With HSE06, we obtain for CeCs2Ge3O9 (P6_3/m, no. 176) a calculated least direct gap of 4.31 eV and a calculated band gap with spin-orbit coupling of 4.23 eV.
With r2SCAN, we obtain for intermetallic MgTi$_{2}$ (I4/mmm, no. 139) a wavelength (dip in reflectance) of 620 nm and a reflectance (dip in reflectance) of 58 %.
Experiment gives CuAuZn2 (Fm-3m) a volume of 14.38 Å³/atom (diffraction). With r2SCAN, we obtain for intermetallic CuAuZn$_{2}$ (I$\bar{4}$m2, no. 119) a volume of 14 Å³/atom.
Calculations on LiSrRu$_{2}$O$_{8}$ (lithium strontium ruthenium oxide) (C2/m, no. 12) with r2SCAN yield a mean Bader charge (Li) of 0.92 e, a mean Bader charge (Sr) of 1.70 e, a mean Bader charge (Ru) of 2.20 e and a mean Bader charge (O) of -0.88 e.
With r2SCAN, we obtain for Li$_{2}$CaTa$_{2}$O$_{7}$ (lithium calcium tantalum oxide) (I4/mmm, no. 139) an electron density of states mass of 1.2 m_e, an effective density of conduction states at 300 K of 3.3e+19 per cm³, a distance to the next conduction band of 0.12 eV, a hole mass of 2.9 m_e, a hole density of states mass of 4.3 m_e and an effective density of valence states at 300 K of 2.2e+20 per cm³.
Calculations on intermetallic Sc$_{4}$RhPd$_{2}$Au (R$\bar{3}$m, no. 166) with r2SCAN yield a states at Fermi level with spin-orbit coupling of 0.63 per eV per atom.
Calculations on intermetallic Ca$_{4}$Cu (C2/m, no. 12) with r2SCAN yield a states at the Fermi level of 0.81 per eV per atom.
Calculations on Mg14AlSn (Amm2) with r2SCAN yield a volume of 22 Å³/atom.
Calculations on K$_{3}$EuGe$_{3}$O$_{8}$(OH)$_{2}$ (Pnma, no. 62) with r2SCAN yield a hole mass (along c) of 7.3 m_e and a hole mass (along a) of 9.1 m_e.
With r2SCAN, we obtain for Cr5Al (Cmmm) a permittivity at 633 nm (ε1) of 9.5 and a permittivity at 633 nm (ε2) of 24.
Calculations on Sc3NSe (Cmcm) with r2SCAN yield a states at the Fermi level per eV per atom of its element (Sc 3d) of 0.78, a states at the Fermi level per eV per atom of its element (N 2p) of 0.069 and a states at the Fermi level per eV per atom of its element (Se 4p) of 0.054.
Calculations on C$_{14}$H$_{17}$N$_{3}$O$_{4}$ (P$\bar{1}$, no. 2) with r2SCAN+rVV10 yield an electrons per atom (filled shells, N 2p) of 3.4 and a band centre from the valence band top (filled shells, N 2p) of -4.83 eV.